Computed values

Ti₃NiSi₄ in Pm, +1% strain applied along the [010] axis | MACE-MPA-0 (machine-learned potential) | mean atomic volume: 14 Å³ per atom
W₂MoO₉ in Cmmm, under biaxial strain of +2.4% in the (001) plane | DFT-PBE | mean atomic volume: 16 Å³ per atom
Ta₂MoSi₆ in C222 | MACE-MPA-0 (machine-learned potential) | mean atomic volume: 14 Å³ per atom
Ge₃Sn₃N₈ in P-6 | PET-MAD-S 1.6 (machine-learned potential) | mean atomic volume: 14 Å³ per atom
alpha-quartz silica in P3₂21 | WC | mean atomic volume: 12 Å³ per atom; vs measured: volume = 12.54 Å³/atom (diffraction)
Zr2AlC MAX phase in P63/mmc, -3% biaxial strain in the (0001) plane | MACE-MPA-0 (machine-learned potential) | mean atomic volume: 17 Å³ per atom
Ge₂SbNbO₆ in Amm2 | DFT-PBEsol | mean atomic volume: 15 Å³ per atom
InGa₂As₂Sb in Imm2 | DFT-PBE | mean atomic volume: 28 Å³ per atom
InGa4AlN6 in Cm | PET-OMAD-S (machine-learned potential) | mean atomic volume: 12 Å³ per atom
MoIrSe₂Te₂ in P2/m | DFT-PBE | mean atomic volume: 23 Å³ per atom
scandium aluminate in Cm | DFT-PBEsol | mean atomic volume: 11 Å³ per atom; vs measured: ScAlO3 (Pnma): volume = 9.30 Å³/atom (diffraction)
Ga₃AlN₂As₂ in P3m1, under 10 GPa pressure | DFT-PBE | mean atomic volume: 16 Å³ per atom